Simulation summary

In5PdSc (space group P4/mmm, no. 123); r²SCAN+D3(BJ)-ATM; volume: 22.0 Å³/atom
Rb2NaRhI4Br2 (space group C2/m), at 2 GPa; PBEsol; volume: 31.6 Å³/atom
platinum diselenide (space group R-3m, no. 166); r²SCAN+D3(BJ); volume: 22.5 Å³/atom [observed: PtSe2 (P-3m1): volume 20.18 Å³/atom (diffraction)]
Cu2CdSnSSe3 (space group Cm); PBEsol; volume: 23.1 Å³/atom
Cu2GeS2Se (space group Imm2, no. 44), +1% (001) biaxial strain; HSE06; volume: 19.9 Å³/atom
MoLi2NaF6 (space group R-3, no. 148), uniaxial strain ε = -1.5% along [0001]; PBEsol; volume: 12.0 Å³/atom
LiMgPtSn (space group F-43m); PET-OMAD-S (machine-learned potential); volume: 16.5 Å³/atom [observed: volume 16.36 Å³/atom (diffraction)]
Ta2W2Cu (space group I4/mmm); PBEsol; volume: 15.7 Å³/atom